Computed values

triclinic In2Ga2Al2Sb5As (P1) by LDA -> volume 28.7 Å³/atom
SbI3Br2Cl6 (P-1) by r²SCAN+D3(BJ) -> volume 33.4 Å³/atom
trigonal RbK2Cl3 (P-3m1) by r²SCAN -> volume 32.7 Å³/atom
Y2ZnPd3 (R-3m) by r²SCAN -> volume 18.6 Å³/atom
hexagonal GeCu3 (P63/mmc) by HSEsol -> volume 12.3 Å³/atom
TiAgF6 (P-1), +1% biaxial strain in the (001) plane by PBEsol -> volume 14.8 Å³/atom [measured: unstrained TiAgF6 (P-1): volume 14.10 Å³/atom (diffraction)]
tetragonal Sc2GeSi2 (P4/mbm) by r²SCAN -> volume 17.9 Å³/atom
monoclinic ZrTiS6 (Pm) by GFN1-xTB (tight binding) (remark: doubtful: it relaxed to a cell whose proportions differ from the given one's by over 8%) -> volume 17.5 Å³/atom
trigonal Cd2Al2Se5 (P-3m1) by HSE06+D3 -> volume 24.6 Å³/atom
trigonal Cd2Hg4STe5 (P3m1) by Stillinger-Weber (force field) -> volume 32.1 Å³/atom
orthorhombic La2PtCu (Amm2) by PET-OMat-S (machine-learned potential) -> volume 25.4 Å³/atom
trigonal MgHg3S4 (P3m1) by PET-OMat-S (machine-learned potential) -> volume 26.0 Å³/atom
Ti3Ir2NiAl3 (P-62m), +4.5% biaxial strain in the (0001) plane by PBEsol -> volume 15.2 Å³/atom
tetragonal AlLa2Y (P4mm) by LDA (remark: doubtful: it relaxed to a cell whose proportions differ from the given one's by over 8%) -> volume 27.6 Å³/atom
orthorhombic Zn2CdHgS3Se (Amm2), biaxial ε∥ = +2.25%, (100) plane by r²SCAN -> volume 23.8 Å³/atom
rhombohedral TiMoS4 (R3m) by LDA -> volume 17.0 Å³/atom
Sr3Ca3SnS8 (R-3m), +3% uniaxial strain along [11-20] by r²SCAN+D3(BJ)-ATM -> volume 26.3 Å³/atom
cubic CuO (cupric oxide) (F-43m), -1.2% [110] uniaxial strain by MS-B86bl -> volume 11.4 Å³/atom [measured: unstrained CuO (C2/c): volume 10.13 Å³/atom (diffraction)]
orthorhombic HfIr (Cmmm) by rMS-RPBEl -> volume 17.1 Å³/atom
monoclinic Rb4HIBr2 (P2/m) by N12-SX -> volume 41.7 Å³/atom
monoclinic WN (tungsten mononitride) (Cm) by r²SCAN -> volume 10.9 Å³/atom [measured: WN (P-6m2): volume 10.23 Å³/atom (diffraction)]
tetragonal Sc2SbSe (P4/mmm) by r²SCAN -> volume 23.1 Å³/atom
orthorhombic BaPdPt2O6 (Cmmm) by GAM -> volume 13.7 Å³/atom
tetragonal Ca2ZnGa3Al4 (P-4m2) by r²SCAN -> volume 19.7 Å³/atom
rhombohedral SrHfO3 (strontium hafnate) (R-3c) by WC -> volume 13.5 Å³/atom
Hf2TaNbN4 (P3m1) by PBEsol -> volume 10.9 Å³/atom
tetragonal NaSr2AsO (P4/mmm) by r²SCAN+rVV10 -> volume 22.5 Å³/atom
rhombohedral ZnPS3 (R-3) by rVV10 -> volume 20.3 Å³/atom
trigonal Y3As2Bi (P-3m1) by OFR2 -> volume 26.0 Å³/atom
tetragonal Rb2HfCl4Br2 (I4/m) by r²SCAN -> volume 31.5 Å³/atom
MgCdSeS (P1) by PBEsol -> volume 24.6 Å³/atom
monoclinic Ca4PAsI2 (P2/m) by HISS+SOC -> volume 30.6 Å³/atom